First-principles data

formula, space group, case, method, remark, cell volume per atom [Å3/atom], measured
Pd3Si, "Pnma, no. 62", -, HSE06, -, 14.5, -
Al2NiY, "Cmcm, no. 63", -, HSE06, -, 17.7, -
Magnéli phase Ti4O7, -, -, GGA-PBE, -, 10.8, volume = 10.57 Å³/atom (diffraction)
half-Heusler ZrCoSb, F-43m, -, HSE06+D3, -, 17.5, -
Cr2GeC MAX phase, "P63/mmc, no. 194", -, optB86b-vdW, -, 11.1, -
alpha-MgH2, P42/mnm, -, PBE0, -, 10.1, volume = 10.27 Å³/atom (diffraction)
Na3Si17, Fd-3m, -, revTPSS, -, 19.8, -
ZnGdCsTe3, "Cmcm, no. 63", -, PBE0, -, 37.8, "volume = 35.98 Å³/atom (153 K, diffraction)"
wurtzite MgTe, "P63mc, no. 186", -, MS2, -, 33.7, volume = 33.00 Å³/atom (diffraction)
NiSc, "Pm-3m, no. 221", -, optB88-vdW, -, 15.6, volume = 15.94 Å³/atom (diffraction)
Mo2Zr Laves phase, -, -, MS2, -, 18.1, volume = 18.15 Å³/atom (diffraction)
A15 V3Si, "Pm-3n, no. 223", -, vdW-DF3-opt2, -, 12.7, volume = 13.15 Å³/atom (diffraction)
Tl2Te, C2/c, -, GGA-PBEsol, -, 32.0, "volume = 32.68 Å³/atom (293 K, diffraction)"
C15 CaAl2, Fd-3m, -, "PET-OMat (a learned potential that was trained on PBE), at its own relaxed structure and not DFT's", -, 21.5, volume = 21.49 Å³/atom (diffraction)
zinc-blende CuI, -, after r2SCAN+rVV10 structural relaxation, AFQMC, "in a supercell of 8 atoms, carried to the infinite crystal by the RPA", 27.6, volume = 29.08 Å³/atom (diffraction)
mullite-type Ga4Bi2O9, -, -, optB86b-vdW, -, 13.2, volume = 13.00 Å³/atom (diffraction)